Within DFT (r2SCAN), NaUOsO$_{6}$ (Cm) is found to have a largest local moment of 1.18 Bohr magnetons, a magnetisation μ$_{0M}$ of 0.00 T and a ferromagnetic stabilization energy relative to the lowest competing magnetic order of -97.9 meV per magnetic atom. LiMn2TeO6 (Pc) was studied in DFT-PBE, where its largest local moment equals 2.99 Bohr magnetons, its magnetisation μ$_{0M}$ equals 0.00 T and its ferromagnetic stabilization energy relative to the lowest competing magnetic order equals -31 meV per magnetic atom. Within r2SCAN+U, MnVO(PO$_{4}$) (C2/c) (remark: the magnetic order is undecided) is found to have a largest local moment of 4.05 Bohr magnetons, a magnetisation μ$_{0M}$ of 0.92 T and a ferromagnetic stabilization energy relative to the lowest competing magnetic order of 0.6 meV per magnetic atom. Within r2SCAN+U, KBa$_{2}$CoO$_{5}$ (P$\bar{1}$) is found to have a largest local moment of 2.93 Bohr magnetons and a magnetisation μ$_{0M}$ of 0.37 T. Pr$_{2}$NiTiO$_{6}$ (P2$_{1}$/c) was studied in DFT (r2SCAN) (remark: 4f moments left out), where its largest local moment equals 1.63 Bohr magnetons, its magnetisation μ$_{0M}$ equals 0.00 T and its ferromagnetic stabilization energy relative to the lowest competing magnetic order equals -11 meV per magnetic atom. AlV$_{2}$S$_{4}$ (I$\bar{4}$m2) was studied in DFT (r2SCAN), where its largest local moment equals 1.96 Bohr magnetons, its magnetisation μ$_{0M}$ equals 0.00 T and its ferromagnetic stabilization energy relative to the lowest competing magnetic order equals -74 meV per magnetic atom. Within DFT (r2SCAN), LaCr12B6 (C2/m) is found to have a largest local moment of 0.87 Bohr magnetons, a magnetisation μ$_{0M}$ of 0.00 T and an absolute spin polarisation at the Fermi level of 0.0 %. Within r2SCAN+D3, europium(II) telluride (P6$_{3}$/mmc) is found to have a largest local moment of 6.91 Bohr magnetons, a magnetisation μ$_{0M}$ of 0.95 T, an absolute spin polarisation at the Fermi level of 100 % and a ferromagnetic stabilization energy relative to the lowest competing magnetic order of 5 meV per magnetic atom. Experimentally, EuTe (NaCl type, Fm-3m) has an ordered moment of 6.94 μB (for Eu, extrapolated to 0 K). Within r2SCAN+U+rVV10, RbMnO2 (Pmmn) is found to have a largest local moment of 3.33 Bohr magnetons, a magnetisation μ$_{0M}$ of 0.00 T and a ferromagnetic stabilization energy relative to the lowest competing magnetic order of -49 meV per magnetic atom. Within DFT (r2SCAN), K2FeGeTe4 (C2) is found to have a largest local moment of 3.42 Bohr magnetons, a magnetisation μ$_{0M}$ of 0.16 T and a ferromagnetic stabilization energy relative to the lowest competing magnetic order of 0.3 meV per magnetic atom. Rb$_{2}$Co$_{2}$O$_{5}$ (C2/c) was studied in r2SCAN+U, where its largest local moment equals 2.75 Bohr magnetons, its magnetisation μ$_{0M}$ equals 0.00 T and its ferromagnetic stabilization energy relative to the lowest competing magnetic order equals -448 meV per magnetic atom. Within r2SCAN+U, bismuth manganite (Cc) is found to have a largest local moment of 3.48 Bohr magnetons, a magnetisation μ$_{0M}$ of 0.75 T, an absolute spin polarisation at the Fermi level of 100 % and a ferromagnetic stabilization energy relative to the lowest competing magnetic order of 60 meV per magnetic atom. In experiments on BiMnO3 (monoclinic perovskite, C2), the ordered moment is 3.2 μB (for Mn, 20 K, neutron powder diffraction). In experiments on BiMnO3 (monoclinic perovskite, C2/c), the saturation moment per atom is 0.78 μB (ceramic, 5 K, magnetization). Mg$_{2}$Ru$_{5}$Sn$_{3}$ (P4/mmm) was studied in DFT (r2SCAN) (remark: the magnetic order is undecided), where its largest local moment equals 0.27 Bohr magnetons, its magnetisation μ$_{0M}$ equals 0.05 T, its absolute spin polarisation at the Fermi level equals 24 % and its ferromagnetic stabilization energy relative to the lowest competing magnetic order equals 0.3 meV per magnetic atom. Ba3Ti3O8 (P-3m1) was studied in DFT (r2SCAN), where its largest local moment equals 1.04 Bohr magnetons, its magnetisation μ$_{0M}$ equals 0.00 T and its ferromagnetic stabilization energy relative to the lowest competing magnetic order equals -20 meV per magnetic atom. Within DFT (r2SCAN), TiFeGe (Pnma) is found to have a largest local moment of 2.49 Bohr magnetons, a magnetisation μ$_{0M}$ of 0.55 T, an absolute spin polarisation at the Fermi level of 43 % and a ferromagnetic stabilization energy relative to the lowest competing magnetic order of 44 meV per magnetic atom. Within r2SCAN+U, beta-iron(III) oxide is found to have a largest local moment of 3.97 Bohr magnetons, a magnetisation μ$_{0M}$ of 0.00 T and a ferromagnetic stabilization energy relative to the lowest competing magnetic order of -126 meV per magnetic atom. Measurements on it find an ordered moment of 4.02 μB (for Fe, 10 K, neutron powder diffraction). Measurements on Fe2O3 (γ (maghemite, defect spinel), Fd-3m) find a saturation magnetisation of 0.511 T.